Computed values

Within RPBE, ordered Sc0.5Ga0.5N [No. 166] is found to have a volume of 10.9 Å³ per atom.

Ru2RhPt [No. 99] was studied in PBE, where its volume equals 14.2 Å³ per atom.

Within PBEsol+D3(BJ), AuCu I is found to have a volume of 13.7 Å³ per atom. In experiments on it, the volume is 14.39 Å³/atom (diffraction).

cubic GaAs was studied in PBE, where its volume equals 24.0 Å³ per atom. Experiment gives GaAs (F-43m) a volume of 22.59 Å³/atom (diffraction).

Within PET-MAD-S 1.6 (machine-learned potential), hcp Zn [P63/mmc] (remark: doubtful: it relaxed to a cell whose proportions differ from the given one's by over 8%) is found to have a volume of 15.1 Å³ per atom. Experiment gives it a volume of 15.21 Å³/atom (diffraction).

Ti2CAs [R-3m] was studied in AM05, where its volume equals 13.1 Å³ per atom.

Within SevenNet-l3i5 (machine-learned potential), stannite-type Cu2CdSiTe4 is found to have a volume of 28.7 Å³ per atom.

Within MACE-MPA-0 (machine-learned potential), B2 PdCu (under uniaxial strain of +2% in the [110] direction) is found to have a volume of 13.9 Å³ per atom. In the lab, unstrained PdCu (Pm-3m) shows a volume of 13.34 Å³/atom (diffraction).

Within MEAM (force field), C [Fd-3m] (+0.8% uniaxial strain along [001]) is found to have a volume of 5.6 Å³ per atom. Experimentally, unstrained C (Fd-3m) has a volume of 5.67 Å³/atom (303 K, diffraction).

Within LDA, β-tin Si [I41/amd] is found to have a volume of 14.9 Å³ per atom. As measured, Si (Fd-3m) has a volume of 20.02 Å³/atom (298 K, diffraction).

MgO [No. 225] (-1% equibiaxial strain in (111)) was studied in rigid-ion Morse (force field), where its volume equals 9.4 Å³ per atom. As measured, unstrained MgO (Fm-3m) has a volume of 9.28 Å³/atom (77 K, diffraction).

Within PBE, zinc-blende InP [No. 216] is found to have a volume of 26.9 Å³ per atom. When it is measured, the volume is 25.27 Å³/atom (diffraction).

KRh2P2 [I4/mmm] was studied in LDA, where its volume equals 18.7 Å³ per atom. In the lab, it shows a volume of 19.59 Å³/atom (diffraction).

Within PET-OMat-S+D3(BJ) (machine-learned potential), rutile GeO2 (-1.5% equibiaxial strain in (001)) is found to have a volume of 9.4 Å³ per atom. As measured, unstrained GeO2 (P42/mnm) has a volume of 9.20 Å³/atom (diffraction).

Within RPBE+D3, LiSnP [No. 129] is found to have a volume of 22.1 Å³ per atom.

Within PW91, Zr2TaNbN4 [No. 187] is found to have a volume of 11.4 Å³ per atom.